Calculated properties

Compound; Symmetry; Theory; Volume [Å³ per atom]; expt.
Co₃Ta₂; Fdd2; r2SCAN; 13.1; -
Nb₂NdPrO₈; I4̄; r2SCAN; 13.7; -
RbF₄; P1; r2SCAN; 18.0; -
Ni₁₂Sr₂Ge₇; P6̄; r2SCAN; 14.0; -
LiRuGa2; Fm-3m; r2SCAN; 13.5; volume = 14.03 Å³/atom (diffraction)
Ga₃Au₄Ca₂Sb; P4̄m2; r2SCAN; 21.5; -
TaRu; P4/mmm; r2SCAN; 15.7; volume = 15.79 Å³/atom (diffraction)
BiFr₃F₈; P6₃mc; r2SCAN; 22.1; -
Cr₃Ca₃N₅; P1̄; r2SCAN; 13.3; -
Y₂Se₃ (diyttrium triselenide); C2/m; r2SCAN+rVV10; 28.4; -
Hf₅Si₃; P6₃/mcm; r2SCAN; 18.3; -
MgSrBa₄; P4/mmm; r2SCAN; 57.7; -